HSE06@PBE predicts that a neutral O interstitial in hexagonal diamond Si (P63/mmc) (36-atom cell) has a calculated largest Eg near the Fermi energy of 0.963 eV and a calculated highest occupied to lowest unoccupied eigenvalue gap of 0.963 eV. Experiment gives undoped Si (4-layer polytype, P63/mmc) a band gap of 1.2 eV (optical transmission). HSE06@PBE gives a neutral N interstitial in GeSi5N8 (Pm) (28-atom cell) (remark: doubtful) a calculated largest Eg near the Fermi energy of 2.719 eV. HSE06@PBE gives a neutral sulfur-on-tellurium antisite (site 3 of 4) in trigonal Ga₈Te₄Se₃S (P3m1) (48-atom cell) a calculated largest Eg near the Fermi energy of 0.846 eV and a calculated highest occupied to lowest unoccupied eigenvalue gap of 0.846 eV. PBE gives a neutral Cu interstitial in CdZrN2 (R-3m) (28-atom cell) a calculated largest Eg near the Fermi energy of 1.704 eV and a calculated highest occupied to lowest unoccupied eigenvalue gap of 0.000 eV. PBEsol predicts that Al2AsSb (R3m) has a calculated largest Eg near the Fermi energy of 0.412 eV and a calculated highest occupied to lowest unoccupied eigenvalue gap of 0.412 eV. PBE0@PBE gives magnesium replacing zinc in trigonal ZnSiN₂ (P3m1) (1 in 9) a calculated largest Eg near the Fermi energy of 2.863 eV and a calculated highest occupied to lowest unoccupied eigenvalue gap of 2.863 eV. LDA predicts that Ag2ClBr (R-3m) (under -1.5% of biaxial strain in the (0001) plane ({111} on the underlying cubic axes)) (remark: doubtful: it relaxed to a cell whose proportions differ from the given one's by over 8%) has a calculated largest Eg near the Fermi energy of 0.368 eV and a calculated highest occupied to lowest unoccupied eigenvalue gap of 0.368 eV. PBE predicts that S substituting for Sb in InAl3Sb2As2 (C2) (1 in 8) has a calculated largest Eg near the Fermi energy of 0.646 eV and a calculated highest occupied to lowest unoccupied eigenvalue gap of 0.000 eV. RPBE predicts that N substituting for O (site 10 of 10) in Ta3VO10 (Pm) (10% N) has a calculated largest Eg near the Fermi energy of 0.225 eV and a calculated highest occupied to lowest unoccupied eigenvalue gap of 0.000 eV. PBEsol gives a neutral aluminum-on-yttrium antisite in orthorhombic LaYAl₂O₆ (Imm2) (40-atom cell) a calculated largest Eg near the Fermi energy of 4.309 eV and a calculated highest occupied to lowest unoccupied eigenvalue gap of 4.309 eV. HSE06 gives a neutral vacant oxygen site (next to 1 Al and 1 Sb) in tetragonal Ba₂AlSbO₆ (P4/mmm) (30-atom cell) a calculated largest Eg near the Fermi energy of 2.189 eV and a calculated highest occupied to lowest unoccupied eigenvalue gap of 2.189 eV. mBJ gives trigonal Rb₃As₅O₉ (P31m) a calculated largest Eg near the Fermi energy of 4.517 eV and a calculated highest occupied to lowest unoccupied eigenvalue gap of 4.517 eV. r2SCAN gives a neutral O vacancy in stishovite (SiO2) (P42/mnm) (24-atom cell) a calculated largest Eg near the Fermi energy of 4.245 eV and a calculated highest occupied to lowest unoccupied eigenvalue gap of 4.245 eV. Experiment gives undoped SiO2 (P42/mnm) an optical gap of 8.75 eV (single crystal, 290 K, optical absorption threshold). PBEsol predicts that α-MgH2 (P42/mnm) has a calculated largest Eg near the Fermi energy of 3.488 eV and a calculated highest occupied to lowest unoccupied eigenvalue gap of 3.488 eV. HSE06@PBE gives Zn2Ga3AlO8 (R-3m) a calculated largest Eg near the Fermi energy of 4.632 eV and a calculated highest occupied to lowest unoccupied eigenvalue gap of 4.632 eV. PBE0 gives rhombohedral CdHgAsI (R3m) a calculated largest Eg near the Fermi energy of 0.687 eV and a calculated highest occupied to lowest unoccupied eigenvalue gap of 0.687 eV.